At the MACE-MPA-0+D3(BJ) (machine-learned potential) level, Au6CdZrS6 in R3 shows a volume per atom of 23.2 A^3/atom.
At the DFT (LDA) level, TiTaSi4 in Pmma shows a volume per atom of 14.1 A^3/atom.
At the r²SCAN+D3(BJ) level, Bi2S3 in C2/m shows a volume per atom of 25.8 A^3/atom. As measured, Bi2S3 (Pnma) has a volume of 25.36 Å³/atom (diffraction).
At the SevenNet-l3i5 (machine-learned potential) level, CuTiO2 in R-3m shows a volume per atom of 11.7 A^3/atom.
According to PBE+D3, Bi4Sb4S6Te5Se in Pm has a volume per atom of 28.9 A^3/atom.
At the PET-OMat-S (machine-learned potential) level, Si3C in P3m1 shows a volume per atom of 14.8 A^3/atom.
According to DFT-PBEsol, Sn2SiGe3N8 in Pm has a volume per atom of 13.2 A^3/atom.
According to DFT-PBEsol, ordered Ge0.375Si0.625 in Amm2 has a volume per atom of 21.1 A^3/atom.
According to DFT-PBEsol, KLiNb2O6 in R3 has a volume per atom of 12.4 A^3/atom.
At the DFT-PBEsol level, In4ScAlAs2N4 in P3m1 shows a volume per atom of 17.8 A^3/atom.
According to SevenNet-0+D3(BJ) (machine-learned potential), PbZr2SnO8 in Cmm2 has a volume per atom of 13.2 A^3/atom.
According to DFT-PBEsol, PdCo2S4 in Fd-3m has a volume per atom of 15.0 A^3/atom.
At the DFT-PBEsol level, In2GaNSb2 in I-4m2 shows a volume per atom of 25.2 A^3/atom.
At the DFT-PBEsol level, Zn4SeSTe2 in P-42m shows a volume per atom of 24.2 A^3/atom.
According to DFT-PBEsol, Pd2Cd3HgAl2 in Pm has a volume per atom of 18.4 A^3/atom.
According to PET-MAD-S 1.6 (machine-learned potential), MoW2Al in Imm2 has a volume per atom of 15.6 A^3/atom.
At the DFT-r2SCAN level, Na3Y3Se5S in Cm shows a volume per atom of 25.1 A^3/atom.
At the DFT-PBEsol level, TiSn3O8 in P3m1 shows a volume per atom of 27.7 A^3/atom.
At the DFT (LDA) level, AlGa7As4Sb4 in P3m1 shows a volume per atom of 25.1 A^3/atom.
At the PET-MAD-S 1.6+D3(BJ) (machine-learned potential) level, Cs2TiBrI4Cl in Cm shows a volume per atom of 38.6 A^3/atom.
At the PET-MAD-S 1.6 (machine-learned potential) level, NaLiGa2S4 in I-4 shows a volume per atom of 21.7 A^3/atom.
According to PET-MAD-S 1.6+D3(BJ) (machine-learned potential), In3PSb2 in Imm2 has a volume per atom of 31.0 A^3/atom.
According to DFT-PBE, Cd3SeTe2 in Cm has a volume per atom of 34.0 A^3/atom.
At the AM05 level, Ga2AlN3 in I-4m2 shows a volume per atom of 11.2 A^3/atom.
According to PET-OMAD-S (machine-learned potential), ordered Sn0.25Si0.25Ge0.5 in Cm has a volume per atom of 24.6 A^3/atom.
According to MACE-MPA-0 (machine-learned potential), YH3O3 in P63/m has a volume per atom of 8.8 A^3/atom. Experimentally, YH3O3 (P63/m) has a volume of 8.59 Å³/atom (diffraction).
At the r²SCAN+rVV10 level, Be3ZnSSe3 in R3m shows a volume per atom of 17.6 A^3/atom.
At the DFT-PBE level, zinc blende Si0.5Ge0.5 in F-43m shows a volume per atom of 21.9 A^3/atom.
At the DFT-PBE level, Li2AgP in P63/mmc shows a volume per atom of 15.7 A^3/atom.
According to DFT-r2SCAN, TaNbMo2As8 in Cm has a volume per atom of 17.6 A^3/atom.
At the DFT (LDA) level, In3AlGa4As8 in Pm shows a volume per atom of 24.1 A^3/atom.
According to AM05, BiSeI in Pnma (remark: doubtful: it relaxed to a cell whose proportions differ from the given one's by over 8%) has a volume per atom of 36.1 A^3/atom. When BiSeI (Pnma) is measured, the volume is 32.34 Å³/atom (293 K, diffraction).